Computed values

formula & space group & case & functional & calculated band gap [eV] & observed \\
\hline
wurtzite BeO & P6$_3$mc & at 6 GPa & HSE06 & 9.82 & BeO (bromellite, P63mc) at ambient pressure: band gap 10.2 eV \\
Cd4 S1 Se2 Te1 & Pc & - & HSE06 & 1.59 & - \\
L12 Pt$_3$Sn & Pm$\bar{3}$m & +1% biaxial strain in the (001) plane & HSE06 & 0.00 & - \\
orthorhombic LaMn$_2$SbAs & Cmcm & - & HSE06 & 0.00 & - \\
tetragonal Ta$_8$AlGaGe$_2$ & P422 & +2.4% biaxial strain in the (001) plane & HSE06 & 0.00 & - \\
CdI2-type HfS$_2$ & - & - & r²SCAN+D3(BJ) & 1.35 & band gap 1.96 eV (1T octahedral layered) \\
monoclinic NbAs$_2$ & C2/m & +1.5% biaxial strain in the (100) plane & HSE06 & 0.00 & unstrained NbAs2 (C2/m): band gap 0 eV (a metal, no gap) \\
monoclinic Pb$_4$P$_2$IBr & P2/m & on the lattice of Ba4P2IBr & PBEsol & 0.00 & - \\
ZnSiSb2 & Pna21 & - & HSE06 & 0.96 & - \\
trigonal NiAl$_5$ & P$\bar{3}$m1 & - & PBEsol+DMFT & 0.00 & - \\
laitakarite (Bi$_4$Se$_3$) & - & - & LDA (VWN) & 0.00 & - \\
InAl4As2Sb3 & Cm & -1% uniaxial strain along [010] & HSE06 & 1.43 & - \\
tetragonal Mg$_2$SiO$_4$ & I$\bar{4}$2d & at 6 GPa & HSE06 & 7.01 & Mg2SiO4 (forsterite, Pnma) at ambient pressure: band gap 8.7 eV (300 K, normal-incidence specular reflectance) \\
rhombohedral Ga$_3$BP$_4$ & R3m & -2% uniaxial strain along [0001] & rVV10 & 0.58 & - \\
Ta2Al3 & C2/m & on the lattice of V2Al3 & HSE06 & 0.00 & - \\
rhombohedral CaZn$_3$SeTe$_3$ & R3m & -1.6% biaxial strain in the (0001) plane & HSEsol & 2.11 & - \\
orthorhombic Al$_6$P$_5$As & C222 & - & PBEsol+D3(BJ) & 1.33 & - \\
Ti2Pd2NiCuZn2 & P-4m2 & - & vdW-DF3-opt1 & 0.00 & - \\
monoclinic SrCaZn$_2$Te$_2$O$_{10}$ & C2 & - & HSE06 & 3.78 & - \\
triclinic In$_2$AlGa$_3$As$_6$ & P1 & - & PBE0 & 1.78 & - \\
cubic Ba$_2$CaSeO$_6$ & Fm$\bar{3}$m & on the lattice of Ba2SrSeO6 & DD-RSH-CAM & 5.45 & - \\
rhombohedral ordered AlAs$_{0.2}$Sb$_{0.8}$ & R3m & - & r2SCAN & 0.83 & - \\
8H-SiC & P6$_3$mc & +3% uniaxial strain along [0001], other dimensions held & v2-sregTM & 1.74 & unstrained SiC (8H, P63mc): band gap 2.86 eV (indirect, exciton gap) \\
orthorhombic NaAlH$_4$ & Cmcm & - & HSE06 & 6.03 & - \\